Calculated properties

r2SCAN ΔSCF gives an O atom (bonded to 2 Si at 1.60 to 1.62 Å with an angle of 157°; 3.8 Å into the amorphous SiO2 from the electrode's outer plane) in a stack of amorphous SiO2 layer between (0001)-oriented ruthenium electrodes with an additional 1.1 oxygen atoms per square nanometre (remark: atoms' shifts narrowly missed their lab check; one small model of the interface; the shift's zero is unsure by a few tenths of an eV) an O 1s XPS chemical shift referenced to the average binding energy of amorphous SiO2 sites 3 to 5.5 Å from the metal of -0.13 eV. optB88-vdW//rev-vdW-DF2 gives CH2CC* on Mo(321) (remark: the same calculation in rev-vdW-DF2 missed its lab check) a formation energy referenced to gas-phase CH4 and H2 of 2.17 eV. PBEsol + Boltzmann transport with a constant mean free path gives the Zr-Cu-Sn compound Zr5CuSn3 (space group P63/mcm) (relaxed using the r2SCAN functional) (remark: the same calculation in r2SCAN missed its lab check; a component's sign depends on the scattering that is assumed; may not be converged; so anisotropic that a polycrystal's value can lie far from the mean) an ordinary RH at 295 K (H ∥ a, low-field limit, negative if electron-like) of 0.444 ×10⁻¹⁰ m³/C, an ordinary Hall coefficient R0 in the low-field limit (T = 295 K, H ∥ c, negative for electrons) of 1.67 ×10⁻¹⁰ m³/C and an orientation-averaged normal Hall coefficient at 295 K (low field, negative for n-type conduction) of 0.853 ×10⁻¹⁰ m³/C. hybrid DFT (HSE06) predicts that interstitial H near the interface of amorphous HfO2 on amorphous In3GaZn2O8 (3.0 Å into the amorphous In3GaZn2O8 from interface 1, bonded to 1 O at charge +1, bonded to 1 Ga + 1 In at charge -1) (remark: one site in one model; this method missed its lab check) has an isotropic HFCC (1H) of the atom with the largest spin population, charge state 0 of 1350.9 MHz. r2SCAN+rVV10//rev-vdW-DF2 predicts that Al(acac)(CH3)2 adsorbed on Al-terminated θ-CuAl2(001) (acac: acetylacetonate) (remark: the same calculation in rev-vdW-DF2 missed its lab check on binding energies) has a ΔG_ads (harmonic approximation, 200 °C, 10 Pa) of -0.40 eV, a ΔG_ads (harmonic approximation, 300 °C, 10 Pa) of -0.06 eV and a ΔG_ads (harmonic approximation, 400 °C, 10 Pa) of 0.27 eV. harmonic transition-state theory on RPBE//rev-vdW-DF2 predicts that the reaction Zr(CH3)Cp2* → Zr(CH3)(Cp)* + (Cp)* on Si-terminated ZrSi2(021) (axes c < a < b) (remark: DFT didn't follow the whole path; further bonds break past the saddle) has a log10 of the forward rate coefficient in s⁻¹ at 200 °C of 6.0, a log10 of the forward rate coefficient in s⁻¹ at 300 °C of 7.4, a log10 of the forward rate coefficient in s⁻¹ at 400 °C of 8.3 and a log10 of the site-normalized backward rate constant in s⁻¹ at unit coverages, 300 °C of 4.8. r2SCAN+rVV10 predicts that a freestanding Hf0.5Zr0.5O2 membrane with (001) faces and 6 cation layers, derived from the monoclinic P21/c polymorph (alternating Hf/Zr layers, coverage of 3 H2O per 27 Å² surface cell on each side) (remark: not checked against measurements; some molecules are loosely bound and turn easily; sensitive to the arrangement of H) has a cation layer 1–2 spacing (numbering from the higher-E_vac side) of 2.561 Å, a cation layer 2–3 spacing (numbering from the higher-E_vac side) of 2.576 Å, a cation layer 3–4 spacing (numbering from the higher-E_vac side) of 2.592 Å, a cation layer 4–5 spacing (numbering from the higher-E_vac side) of 2.597 Å and a cation layer 5–6 spacing (numbering from the higher-E_vac side) of 2.598 Å. PBE0-D3(BJ)//ωB97X-D3(BJ) predicts that the electron-induced ion-pair dissociation of gaseous Ir(SiH3)(CO)3 into CO⁺ and Ir(SiH3)(CO)2⁻ (remark: not checked against measurements) has a thermodynamic threshold energy at 0 K of 13.93 eV. rev-vdW-DF2 gives B1 N1 (space group P-6m2) (remark: on a k-mesh that can miss the band edges) a computed energy gap of 4.3 eV. In the lab, it shows an optical gap of 6.04 eV (deep-UV cryogenic micro-photoluminescence of the exciton). DFT (r2SCAN) predicts that an O atom (bonded to 1 In and 3 Zn; 3.80 Å from the defect) at interstitial H (charge -1; as a hydroxyl; nearest metals Ga at 2.4 Å, In at 2.5 Å, Zn at 2.6 Å, In at 2.7 Å and Zn at 2.7 Å) in a-InGaZnO4 obtained at a quenching rate of 270 K ps⁻¹ (remark: such values missed their lab check; a learned potential made the glass; it may ionize in a larger cell; metals trap two of the electrons, and in HSE06 such forms are almost never as stable as charge +1; includes a lasting rearrangement of the glass) has a C_Q(¹⁷O) of 2.35 MHz and an electric field gradient asymmetry parameter of 0.77. PBEsol on r2SCAN+rVV10 geometries gives a coherent rutile TiO2/GeO2 multilayer with periodic (100) stacking (P2/m phase, 3/3 stacking of cation planes, no applied stress, in the undistorted rutile frame) (remark: not checked against measurements) an a-axis Born effective charge averaged over the O atoms of -2.48 e, a site-averaged b-axis Born effective charge of oxygen of -2.52 e and a site-averaged BEC of O along c of -3.03 e. r2SCAN+rVV10 predicts that the reaction C3H8(g) → CH(CH3)2* + H* (dissociative adsorption) at two neighbouring atoms of a step's edge (bare Si and bare Si) on otherwise H-covered 4H-SiC(000-1) with bilayer steps (2.62 nm² cell) has a Bader net atomic charge on the reacting C atom, transition state of -0.34 e and a Bader net atomic charge on the reacting H atom, transition state of 0.06 e. PBEsol on rescaled r2SCAN geometries (VASP) predicts that Cu on Ru's site at the intrinsic stacking fault on (111) in Ru (space group Fm-3m) (remark: not checked against measurements) has an E_seg at the site nearest the fault plane, negative for binding of 0.308 eV and a minimum segregation energy among sites near the fault, negative if attractive of -0.063 eV. hybrid DFT (HSE06) predicts that the Zr interstitial (Zr_i) in Si-I (charge +1, spin 3/2, about Td symmetry, nucleus: Zr with 10 Si at 2.52 to 2.81 Å, part of the defect and with the most spin) (remark: hardly checked against measurements for such a metal; much of the isotropic part may be the PAW potential's error; the isotropic part is numerically unsure by about 3 MHz; the orbital term is left out, and may be large; the isotropic part lacks core polarization) has a ⁹¹Zr Fermi contact term A_iso of 26.1 MHz. DFT (r2SCAN) predicts that N substituting for O (N_O) in m-HfO2 (at the O site with 3 Hf neighbors (average distance 2.08 Å), spin moment 1 μB in the +2 charge state and 0 μB in the +1 charge state, with the +2 charge state in a metastable structure) (remark: one charge is never the lowest (negative U); such energies were too low in their lab check) has a vertical PL energy, conduction band electron captured by the defect at q = +2 of 2.46 eV. r2SCAN+rVV10 predicts that a 3-atom W cluster on bare WC(0001), ending in W (lowest heaped or upright form) has a shortest intracluster W–W distance of 2.29 Å, a min. distance to a surface tungsten atom of 2.55 Å, an overall charge state of the cluster from Bader charge analysis of -0.15 e, a sum of the Hirshfeld spin moments of the cluster atoms of 0.2 μB and a metal–support adhesion energy of the whole cluster, with the free cluster held in its adsorbed shape (positive if bound) of 8.19 eV. PBEsol ΔSCF on r2SCAN+rVV10 geometries gives an In atom (bonded to 3 C, and to O of the surface) of intact adsorbed InMe3 on α-SiO2(0001) (quartz) with 9.7 geminal Si–OH groups per nm² (coverage 0.70 × 10¹⁴ cm⁻²) (remark: its lab check passed, but had no case like this; its calibration, in a metal, may not carry over) an In 3d5/2 core-level binding energy (CLBE, from the surface's pre-adsorption vacuum level, aligned to one measured peak) of 449.44 eV. RPBE on rescaled rev-vdW-DF2 geometries gives Ru in place of one Sc atom 2.6 Å below the Al/Sc-terminated Al3Sc(111) surface (remark: the same calculation in rev-vdW-DF2 missed its lab check on pure metals) a substitutional formation energy E_form (Ru supplied by solid ruthenium, Sc removed to solid scandium) of 0.70 eV and a ΔE_seg (this site minus the equivalent site at 4.9 Å depth) of -0.69 eV. ωB97M-V//ωB97X-D3(BJ) gives the gas-phase dissociation IrOBr⁻ → IrBr⁻ + O (remark: not checked against measurements; a ground state's spin is unsure) a dissociation energy at 0 K of 5.71 eV. r2SCAN-D4//ωB97X-D3(BJ) predicts that the gas-phase dissociative electron attachment e⁻ + AsH2(NHMe) → AsH2 + NHMe⁻ (remark: not checked against measurements) has a thermodynamic threshold energy at 0 K of 2.03 eV. ωB97M-V/SMD//B3LYP-D4 gives the aqueous cleavage of the Ta-N bond of TaO(OH)2-NHTaO(OH)2 (a cluster model of the oxidised surface of a nitride of Ta) by OH⁻ (3 further explicit waters, etchant at 1 mol/L, hydrolysis) (remark: this method missed its lab check; the metal has fewer neighbors than in many solids, so may react far more easily than its film; the metal may hold too few waters; ωB97M-V's barriers on metals are below measured ones; forms with a further bridge, which can be much lower, were left out) a largest free energy barrier at 25 °C measured from the reactants or any preceding minimum of 35.0 kJ/mol and a per-bond log10 TST rate (rate in s⁻¹) for 1 M etchant at T = 25 °C of 6.7. r2SCAN on r2SCAN+rVV10 geometries predicts that a surface Ti atom (bonded to 5 O; 0.9 Å below the surface's top heavy atom; one of 6 alike) of bare anatase TiO2(101) has a ground-state partial charge on Ti from Bader analysis of 2.26 e and a Bader atomic charge q(Ti) in the core-hole final state, hole charge counted of 2.06 e. RPBE on rescaled rev-vdW-DF2 geometries gives Hf in place of one Si atom 3.5 Å below the Ni-terminated δ-Ni2Si(100) surface (axes b < a < c) (remark: the same calculation in rev-vdW-DF2 missed its lab check on pure metals; the clean slab may be magnetic; metastable, as a structure with a displaced host atom lies lower) a substitutional formation energy E_form (Hf supplied by solid hafnium, Si removed to solid silicon) of 1.02 eV. binary-encounter-Bethe (BEB) theory on Hartree-Fock orbitals with an ωB97M-V threshold predicts that gaseous SbF5 (name: antimony pentafluoride) (remark: not checked against measurements; its ionization threshold is unsure) has an electron-impact total ionization cross section (TICS) at 500 eV of 4.61 Å² and an electron-impact total ionization cross section (TICS) at 1000 eV of 2.97 Å². HSE06 on r2SCAN+rVV10 geometries predicts that substitutionally doped 2H-MoTe2 (P63/mmc, Nb on Mo, site fraction 12.5%, N_Nb = 1.6×10²¹ cm⁻³) (periodically doped bulk layered solid, neutral dopants, cell held at the pristine r2SCAN+rVV10 size and shape, no spin-orbit interaction) (remark: not checked against measurements; the sampled k-points may miss some valleys) has a valence band maximum relative to the Fermi level in the undoped crystal with the same hole density and a uniform neutralising background of 0.252 eV. DFT (r2SCAN) gives trivalent Si center back-bonded to two Si atoms and one O atom near the interface of Si(001)/SiO2/HfO2 (0.5 Å into the Si from interface 4, the lower (001) face of Si against SiO2, total charge 0, reaction: Si• + H2 → Si-H + H) (remark: one path at one site in one model; the released atom ends up bonded, not free; the same calculation in HSE06 missed its lab check) a forward barrier height of 1.01 eV. ωB97M-V//ωB97X-D3(BJ) predicts that the gas-phase dissociation C2F⁺ → CF⁺ + C (parent molecule: fluoroethynyl radical) (remark: not checked against measurements) has a dissociation energy at 0 K of 3.33 eV. r2SCAN-D4//ωB97X-D3(BJ) predicts that the gas-phase dissociative ionization e⁻ + AsMe2(iPr) → AsMe(iPr) + CH3⁺ + 2 e⁻ (remark: not checked against measurements) has a thermodynamic threshold energy at 0 K of 12.70 eV. ωB97M-V//ωB97X-D3(BJ) predicts that the gas-phase dissociation Mo(NtBu)⁻ → Mo⁻ + NtBu (remark: not checked against measurements) has a dissociation energy at 0 K of 3.51 eV. rev-vdW-DF2 gives CO on Te's site in free-standing monolayer 2H-MoTe2 (remark: such values missed their lab check) a trap level Et − Ev (-1/-2) of 1.46 eV, a trap depth Ec − Et (-1/-2) of -0.35 eV and a position of the -1/-2 defect transition level relative to E_vac of -3.62 eV. r2SCAN-D4/SMD//B3LYP-D4 with no outer waters predicts that the aqueous equilibrium [Ba(H2O)9]²⁺ + HPO4²⁻ ⇌ [Ba(HPO4)(H2O)8] + H2O (ligand, in any protonation state: phosphate) (remark: the same calculation in ωB97M-V/SMD missed its lab check; the method's mean absolute error on like measurements is 8.8 log units) has a log10 of the complex formation constant at 25 °C of 7.9. transition-state theory on rev-vdW-DF2//r2SCAN+rVV10 gives the reaction MoCp2H2 → MoH(C5H5)2* + H* (MoCp2H2 = bis(cyclopentadienyl)dihydridomolybdenum) on monoclinic ZrO2(-111), hydroxylated (4.5 bridging OH per nm²) (surface cell area 1.33 nm², p = 10 Pa) (remark: this method missed its lab check on sticking probabilities; includes a rearrangement of the surface; with estimated vibrations) a log10 of the forward rate constant from the adsorbed state (s⁻¹) at 250 °C of -8.7.